compound & symmetry & case & method & cell volume per atom [Å^3/atom] & experiment \\
\hline
Mg3TeO6 & R3 & - & DFT (r2SCAN) & 11 & - \\
Hg2KNaSb2Te6 & Pmn2_1, No. 31 & - & r2SCANh & 38 & - \\
Bi2CdIr2La & P-4m2, No. 115 & - & r2SCAN+rVV10 & 25 & - \\
La2(SO4)(SeO3)2 & C2/c & - & DFT (r2SCAN) & 14 & - \\
Ni2P2Sm & I4/mmm, No. 139 & - & DFT (r2SCAN) & 14 & - \\
indium monosulfide (InS) & Pnnm, No. 58 & - & DFT (r2SCAN) & 25 & volume 23.29 Å³/atom (diffraction) \\
Li2MgSe2 & R3m, No. 160 & - & r2SCAN+rVV10 & 22 & - \\
boron nitride (BN) & Imm2, No. 44 & - & DFT (r2SCAN) & 11 & BN (F-43m): volume 5.91 Å³/atom (diffraction) \\
Hf27N26 & Fm-3m, No. 225 & - & DFT (r2SCAN) & 12 & - \\
Al3F12MgNO & R3m, No. 160 & - & r2SCAN+rVV10 & 13 & - \\
MnN2Sm2 & I4/mmm, No. 139 & - & DFT (r2SCAN) & 16 & - \\
scheelite-type barium molybdate & I4_1/a, No. 88 & - & DFT (r2SCAN) & 17 & volume 16.67 Å³/atom (298 K, diffraction) \\
HgTe2 & Pa-3 & no spin & r2SCAN+rVV10 & 32 & - \\
Bi2HfNb & P2_1/m, No. 11 & - & r2SCAN+D4 & 26 & - \\
Cl6Cu2Ga2Hg3S2 & C2/c, No. 15 & - & HSEsol & 28 & - \\
Zr8ON7 & Fm-3m & - & DFT (r2SCAN) & 12 & - \\